Calculated properties

| Crystal | Space group | Case | lab value | Theory | Remark | Average volume per atom [Å^3/atom] |
|---|---|---|---|---|---|---|
| SnSrZr$_2$O$_6$ | No. 38 | - | - | DFT-PBE | - | 14.8 |
| PtCuGe$_2$ | No. 58 | - | - | DFT-PBEsol | - | 16.0 |
| TiMo2ReTe8 | P-6m2 | - | - | DFT (LDA) | - | 24.0 |
| Li2H2OSe | Pm | - | - | PBE+D3(BJ) | - | 11.8 |
| Ga$_4$AlAs$_5$ | No. 160 | - | - | PBE+D3(BJ) | - | 23.4 |
| LiCu$_2$P$_2$ | No. 139 | +1.2% strain applied along the [001] axis | unstrained LiCu2P2 (I4/mmm): volume 14.43 Å³/atom (diffraction) | PET-OMat-S (machine-learned potential) | - | 14.4 |
| Cr$_7$MoN$_8$ | No. 8 | -0.75% equibiaxial strain in (001) | - | DFT-PBE | doubtful | 8.4 |
| Hf$_3$TiO$_8$ | No. 38 | - | - | DFT-PBE | - | 11.1 |
| HfZrSiO$_6$ | No. 156 | - | - | SevenNet-0 (machine-learned potential) | - | 10.1 |
| Sn$_3$GeO$_8$ | No. 12 | - | - | PBE+rVV10L | - | 11.7 |
| Zr$_2$TiSnS$_8$ | No. 10 | -0.75% strain applied along the [100] axis | - | DFT (LDA) | - | 20.1 |
| AlGaV2Se8 | C2 | +0.75% biaxial strain in the (001) plane | - | CHGNet 0.3.0 (machine-learned potential) | - | 28.8 |
| Hf$_3$Zr$_5$Si$_8$ | No. 6 | - | - | WC | - | 17.2 |
| 1T-PtSe2 | P-3m1 | +1% uniaxial strain along [0001] | unstrained PtSe2 (P-3m1): volume 20.18 Å³/atom (diffraction) | rev-vdW-DF2 | - | 21.2 |
| willemite-II Si$_3$N$_4$ | - | - | Si3N4 (P63/m): volume 10.39 Å³/atom (150 K, diffraction) | DFT-PBEsol | - | 9.6 |
| PtNiCu$_2$Al$_4$ | No. 47 | -1% equibiaxial strain in (001) | - | DFT-r2SCAN | - | 12.9 |
| Au5FBr4 | I4/mmm | - | - | DFT-PBEsol | - | 22.2 |
| TiO$_2$-II | No. 60 | -0.5% equibiaxial strain in (010) | unstrained TiO2 (P42/mnm): volume 10.39 Å³/atom (diffraction) | DFT-PBEsol | - | 10.1 |
| HfSn$_3$O$_8$ | No. 10 | - | - | SevenNet-l3i5 (machine-learned potential) | - | 12.7 |
| SrYGaO$_4$ | No. 107 | under 16 GPa pressure | - | DFT-PBE | - | 11.8 |
| In$_2$NS | No. 166 | - | - | DFT-PBE | - | 17.4 |
| Sn$_2$S$_3$Se | No. 6 | +3% equibiaxial strain in (100) | - | DFT (LDA) | - | 23.0 |
| NiPdRh$_4$S$_8$ | No. 216 | under 1.5 GPa pressure | - | DFT-PBE | - | 16.8 |
| Ba3HfZr2O9 | P4/mmm | - | - | SevenNet-0 (machine-learned potential) | - | 15.2 |